With PBEsol, we obtain for β-brass (CuZn) (+1.5% (111) biaxial strain) a cell volume per atom of 12.6 Å3/atom. In experiments on unstrained CuZn (Pm-3m), the volume is 12.77 Å³/atom (diffraction).
With r²SCAN, we obtain for KInF3 (#148) a ΔE_f of -2.71 eV/atom.
Calculations on Ce2CuRuSi2 (#115) with LDA yield an electronic density of states near the Fermi level (within about 0.2 eV) of 2.384 states/eV per atom, a spin polarization near the Fermi level of 24.70 % and a largest on-site spin moment of 0.295 μ_B.
With PBEsol+DMFT, we obtain for NbSeSH (#160) a computed bandgap of 1.57 eV.
With vdW-DF-cx, we obtain for TiRhCoTl (#119) an electronic density of states near the Fermi level (within about 0.4 eV) of 0.698 states/eV per atom and a largest on-site spin moment of 1.005 μ_B.
With PBEsol, we obtain for Rb2NbBr2I4 (#12) (+1% strain applied along the [100] axis) an electronic density of states near the Fermi level (within about 0.2 eV) of 0.985 states/eV per atom.
Calculations on CaCu3Si2 (#194) with SevenNet-0 (machine-learned potential) yield a lowest optical phonon frequency at Γ (imaginary shown as negative) of 33.10 cm-1.
Calculations on C5H14ClN3 (#14) (at a pressure of 6 GPa) with optB88-vdW yield a cell volume per atom of 6.9 Å3/atom. When C5H14ClN3 (P21/c) at ambient pressure is measured, the volume is 8.91 Å³/atom (120 K, diffraction).
With PBEsol, we obtain for orthorhombic potassium niobium oxide (at a pressure of 2.5 GPa) an electron effective mass of 0.45 m₀.
With HISS+SOC, we obtain for Ba2Pt3CuSn4 (#115) (+3% strain applied along the [001] axis) an electronic density of states near the Fermi level (within about 0.2 eV) of 0.408 states/eV per atom.
Calculations on Y3PdIn5 (#189) with HSE06 (remark: without LO-TO splitting) yield a top zone-centre optical mode of 170 cm-1.
With r²SCAN+D3(BJ), we obtain for cinnabar (mercuric sulfide) an electron effective mass of 0.59 m₀. Experiment gives HgS (sphalerite, F-43m) an electron mass of 0.045 m_e.